1. CoSn-type NiIn: r2SCAN formation energy -0.22 eV atom⁻¹ [expt.: formation enthalpy -47.3 kJ/mol (at 298 K)]
2. Ge2Si (space group P4_2/ncm): r2SCAN formation energy 0.05 eV atom⁻¹
3. NaMgScTeSe2 (space group R-3m): r2SCAN formation energy -1.55 eV atom⁻¹
4. As3Se2 (space group R-3m): vdW-DF3-opt2 formation energy -0.03 eV atom⁻¹
5. Rb4Au3Br (space group Cmcm): r2SCAN formation energy -0.73 eV atom⁻¹
6. Ge3N4 (space group P31c): r2SCAN formation energy -0.16 eV atom⁻¹ [expt.: Ge3N4 (phase not stated): formation enthalpy -15.1 kcal/mol (298 K)]
7. NaAlSi7P2 (space group P2_1/m): HSE06 formation energy -0.21 eV atom⁻¹
8. NaBiO2 (space group C2/c): r2SCAN formation energy -1.48 eV atom⁻¹
9. AuInO2 (space group R-3m): r2SCAN+rVV10 formation energy -1.20 eV atom⁻¹
10. CdZn2As2 (space group I4_1/acd): r2SCAN formation energy -0.18 eV atom⁻¹
11. Li2MnF6 (space group R3): r2SCAN+U formation energy -2.87 eV atom⁻¹
12. NiBeAl3 (space group Cmcm): r2SCAN formation energy -0.31 eV atom⁻¹
13. TaCoSi (space group Pnma): r2SCAN formation energy -0.68 eV atom⁻¹
14. LiBa2InTe3 (space group P3m1): r2SCAN+rVV10 formation energy -1.43 eV atom⁻¹
15. NaBa2SrTi2Ta2O12 (space group P-4m2): r2SCAN formation energy -3.24 eV atom⁻¹
16. thiospinel CoFe2S4: r2SCAN formation energy -0.48 eV atom⁻¹